DFT results

Calculations on tetragonal Cs$_{2}$CdSiO$_{4}$ [I$\bar{4}$] with HSE06 hybrid DFT yield a formation energy per atom of -2.01 eV per atom. Calculations on cubic Ca$_{4}$Rh$_{3}$H$_{12}$ [Im$\bar{3}$m] with r2SCAN meta-GGA yield a formation energy per atom of -0.67 eV per atom. With r2SCAN meta-GGA, we obtain for monoclinic HfTi$_{5}$C$_{4}$ [C2/m] a formation energy per atom of -0.81 eV per atom. With r2SCAN meta-GGA, we obtain for rhombohedral Cu$_{2}$SnP [R$\bar{3}$m] a formation energy per atom of 0.09 eV per atom. Calculations on monoclinic Bi$_{2}$O$_{5}$ [C2/c] with HSE06 hybrid DFT yield a formation energy per atom of -0.52 eV per atom. With DFT (PBEsol), we obtain for tetragonal Sc$_{11}$Ti$_{8}$Sb$_{8}$Te$_{3}$ [I4/mmm] a formation energy per atom of -0.85 eV per atom. Calculations on orthorhombic La$_{6}$Zn$_{2}$O$_{6}$Te$_{2}$Se$_{3}$ [Imm2] with r2SCAN meta-GGA yield a formation energy per atom of -2.80 eV per atom. With r2SCAN meta-GGA, we obtain for Li2Sr3B26 [Cmmm] a formation energy per atom of -0.39 eV per atom. With r2SCAN meta-GGA, we obtain for trigonal CsHf$_{8}$N$_{11}$ [P$\bar{3}$m1] a formation energy per atom of -1.48 eV per atom. Calculations on triclinic CsSe$_{4}$S$_{5}$ [P1] with r2SCAN+rVV10 yield a formation energy per atom of -0.21 eV per atom. With r2SCAN meta-GGA, we obtain for tetragonal Sr$_{2}$YSc$_{2}$O$_{6}$ [I4/mmm] a formation energy per atom of -3.37 eV per atom. With r2SCAN meta-GGA, we obtain for monoclinic AlReO$_{4}$ [P2$_{1}$/c] a formation energy per atom of -2.37 eV per atom. With r2SCAN meta-GGA, we obtain for monoclinic Be$_{2}$GeSiBN$_{5}$ [C2] a formation energy per atom of -1.04 eV per atom. With r2SCAN meta-GGA, we obtain for hexagonal LuIr$_{3}$Sn$_{2}$ [P6mm] a formation energy per atom of -0.48 eV per atom. Calculations on tetragonal NaCaMgHfCo$_{3}$Si$_{3}$ [P4/nmm] with r2SCAN+rVV10 yield a formation energy per atom of -0.47 eV per atom. Calculations on rhombohedral Ti$_{2}$CuAl$_{3}$ [R$\bar{3}$m] with r2SCAN meta-GGA yield a formation energy per atom of -0.44 eV per atom. With r2SCAN+rVV10, we obtain for monoclinic Rb$_{4}$SrGd$_{2}$ThO$_{8}$ [C2/m] a formation energy per atom of -2.89 eV per atom. Calculations on monoclinic trizirconium tetranitride [C2/c] with r2SCAN meta-GGA yield a formation energy per atom of -1.75 eV per atom. With r2SCAN meta-GGA, we obtain for triclinic K$_{11}$Pt$_{4}$(HSO$_{3}$)$_{4}$(SO$_{3}$)$_{4}$Br$_{2}$Cl$_{7}$ [P1] (NM calculation) a formation energy per atom of -1.53 eV per atom. Calculations on hexagonal Ta$_{3}$In$_{2}$C$_{2}$ [P6$_{3}$/mmc] with r2SCAN meta-GGA yield a formation energy per atom of -0.47 eV per atom. With r2SCAN meta-GGA, we obtain for orthorhombic Sc$_{2}$SiS [Cmcm] a formation energy per atom of -1.50 eV per atom. Calculations on cubic ScRu$_{2}$Sb [Fm$\bar{3}$m] with r2SCAN+rVV10 yield a formation energy per atom of -0.67 eV per atom. Calculations on monoclinic Zn$_{2}$InAlAs$_{2}$S$_{2}$ [P2$_{1}$] with r2SCAN meta-GGA yield a formation energy per atom of -0.70 eV per atom. Calculations on KBa2La2(BO3)3Te [C2221] with r2SCAN+rVV10 yield a formation energy per atom of -2.98 eV per atom. With r2SCAN+rVV10, we obtain for tetragonal CaPb$_{2}$MgTe$_{2}$O$_{12}$ [I4$_{1}$md] a formation energy per atom of -1.60 eV per atom. Calculations on Tl2Sr3Mn4O12 [C2/m] with r2SCAN meta-GGA yield a formation energy per atom of -2.21 eV per atom. Calculations on Ni4NdSi [Cmmm] with r2SCAN meta-GGA yield a formation energy per atom of -0.53 eV per atom. With r2SCAN meta-GGA, we obtain for monoclinic CdIn$_{15}$O$_{24}$ [P2/c] a formation energy per atom of -1.77 eV per atom. Calculations on orthorhombic Cs$_{2}$Hf$_{11}$TaTe$_{8}$ [Cmmm] with r2SCAN+rVV10 yield a formation energy per atom of -0.74 eV per atom. With r2SCANh, we obtain for monoclinic LiNb$_{6}$O$_{12}$ [C2/c] a formation energy per atom of -2.70 eV per atom. Calculations on CsCl-type PdIn with r2SCAN meta-GGA yield a formation energy per atom of -0.57 eV per atom. In experiments on PdIn (Pm-3m), the formation enthalpy is -122.8 kJ/mol (powder, 320 K, liquid-tin solution calorimetry). Calculations on monoclinic La$_{23}$PdO$_{24}$(O$_{2}$)$_{12}$ [Pm] with r2SCAN meta-GGA yield a formation energy per atom of -3.00 eV per atom.